DFT results

the barium aluminum titanium oxide BaAl2TiO6 (No. 123) was studied in PBEsol, where its volume equals 10 Å³ per atom.
rutile SnO2 (No. 136) (uniaxial [001] strain of +1.5%) was studied in PBE (remark: without LO-TO splitting), where its top optical phonon equals 704 cm⁻¹. In experiments on unstrained SnO2 (rutile, P42/mnm), the highest zone-centre phonon is 782 cm⁻¹ (single crystal, B2g, Raman active).
Within PBE, NaCl-type ScAs (remark: doubtful: it includes the strain energy of another functional's geometry) is found to have an energy of formation of -1.4 eV per atom. As measured, ScAs (Fm-3m) has a formation enthalpy of -272.7 kJ/mol, or -1.413 eV/atom (NaCl type, 298 K).
Within PBE, the tantalum chromium molybdenum carbide TaCrMoC3 (No. 156) (+1% biaxial strain parallel to (0001)) is found to have a density of states within about 0.2 eV of the Fermi level of 0.454 states/eV per atom, a spin polarisation near the Fermi level of -3.68 %, a largest spin moment on one atom of 1.603 μB, an energy relative to the unstrained cell of 3.061 meV/atom and a mean in-plane stress, positive in tension of 4.934 GPa.
W2S3Se (No. 8) (pressure: 2 GPa) was studied in PBE+D3(BJ), where its volume equals 17 Å³ per atom.
Within PBE+D3(BJ), W2SeTe3 (P3m1) (-2.4% biaxial strain in the (0001) plane, other dimensions held) (remark: without LO-TO splitting) is found to have a top optical phonon of 281 cm⁻¹.
Within rev-vdW-DF2, Sc2Ge2Te5 (No. 164) (-3.6% strain along the [0001] axis, no transverse cell relaxation) is found to have a mean distance to the nearest neighbour of 2.896 Å, a shortest distance from Ge to its first shell of neighbours of 2.936 Å and a longest distance from Ge to its first shell of neighbours of 2.967 Å.
In3GaP2As2 (No. 160) was studied in PBE, where its energy of formation equals -0.3 eV per atom.
SrCaHfAlO6 (No. 216) (-4.5% biaxial strain parallel to (001)) was studied in optB88-vdW, where its density of states within about 0.2 eV of the Fermi level equals 0.416 states/eV per atom.
Within PET-OMat-S (machine-learned potential), Ge3N4 (No. 220) is found to have an energy of formation of 0.0 eV per atom. Experimentally, Ge3N4 (phase not stated) has a formation enthalpy of -15.1 kcal/mol, or -0.0935 eV/atom (298 K).
Within PBE, the tantalum niobium antimonide TaNb2Sb3 (No. 8) is found to have a mean distance from the Sb site to its 6 nearest neighbours of 2.814 Å.
Al2PCl (No. 156) was studied in PBEsol, where its mean electron mass equals 0.36 electron masses.
Within PBE+D3(BJ), In2SbBi (P4mm) is found to have a lattice constant a of 4.870 Å, a lattice constant c of 4.817 Å, a density of 8.144 g/cm³ and a mean distance to the nearest neighbour of 3.064 Å.
Within r²SCAN, CdHgSSe (No. 156) is found to have an energy of formation of -0.5 eV per atom.
the tin germanide SnGe (No. 186) was studied in GFN1-xTB (tight binding), where its volume equals 28 Å³ per atom.
Within PBE+D3(BJ), Se (P3121) (+1% biaxial strain in the (0001) plane) (remark: doubtful) is found to have a static permittivity of 24. In experiments on unstrained Se (trigonal, P3121), the static permittivity is 8.5.
the zirconium molybdenum nitride ZrMoN2 (No. 164) (+1.5% biaxial strain parallel to (11-20)) was studied in r2SCAN+D3(BJ), where its volume equals 11 Å³ per atom.
Within vdW-DF2, the potassium vanadium telluride KVTe2 (No. 160) is found to have a net moment of 0.5 μB per atom.
Within PBEsol, the tungsten molybdenum silicide WMo2Si6 (No. 21) (-4.5% strain along the [010] axis, no transverse cell relaxation) is found to have a lowest optical phonon at the zone centre (negative if imaginary) of 175.6 cm⁻¹.
Within PBEsol, the niobium vanadium oxide NbVO5 (No. 8) (-3.6% biaxial strain parallel to (001)) is found to have a mean electron mass of 1.67 electron masses.
TiSiC2 (No. 187) was studied in r2SCAN+rVV10, where its energy of formation equals 0.2 eV per atom.
the titanium lead sulfide TiPb2S6 (No. 164) (+0.75% biaxial strain parallel to (0001)) was studied in PBE+D3(BJ), where its volume equals 22 Å³ per atom.
Pb2SSe (No. 166) (pressure: 3 GPa) was studied in LDA, where its theoretical band gap equals 0.0 eV. Experiment gives PbS0.5Se0.5 (alloy, Fm-3m) at ambient pressure a band gap of 0.33 eV (300 K).
Within PBE, the erbium titanium iron germanide ErTi2Fe3Ge3 (No. 46) is found to have a lattice constant a of 7.246 Å, a lattice constant b of 11.26 Å and a lattice constant c of 6.588 Å.
A-type Sc2O3 was studied in PET-OMat-S (machine-learned potential), where its volume equals 11 Å³ per atom. Experimentally, Sc2O3 (Ia-3) has a volume of 11.89 Å³/atom (296 K, diffraction).
Pb4SSeTe2 (Pmm2) was studied in PBE, where its lattice constant a equals 4.461 Å, its lattice constant b equals 6.397 Å, its lattice constant c equals 8.983 Å, its density equals 7.740 g/cm³, its mean distance to the nearest neighbour equals 3.085 Å and its shortest distance from S to its first shell of neighbours equals 2.961 Å.
Within r²SCAN, cubic CuRh2O4 (remark: doubtful: it includes the strain energy of another functional's geometry) is found to have an energy of formation of -0.8 eV per atom.
half-Heusler MgCuSb (No. 216) (+0.75% biaxial strain parallel to (001)) was studied in PBE, where its density of states within about 0.2 eV of the Fermi level equals 0.154 states/eV per atom, its mean Fermi velocity equals 6.535 10⁵ m/s, its energy relative to the unstrained cell equals 0.652 meV/atom and its mean in-plane stress, positive in tension equals 0.779 GPa.
the strontium manganese gallium oxide Sr2MnGa2O6 (No. 64) was studied in r²SCAN, where its net moment equals 0.5 μB per atom.
the tungsten molybdenum oxide W2MoO9 (No. 65) (uniaxial [010] strain of +1%) was studied in PBE, where its energy relative to the unstrained cell equals 1.623 meV/atom and its uniaxial stress, positive in tension equals 3.343 GPa.
Within PET-OMat-S (machine-learned potential), Pt3NiGe2Si2 (No. 6) is found to have a lowest optical phonon at the zone centre (negative if imaginary) of 52.80 cm⁻¹.
Within r2SCAN+D3(BJ), trigonal Te (P3121) (at 6 GPa) is found to have a lowest optical phonon at the zone centre (negative if imaginary) of 90.04 cm⁻¹.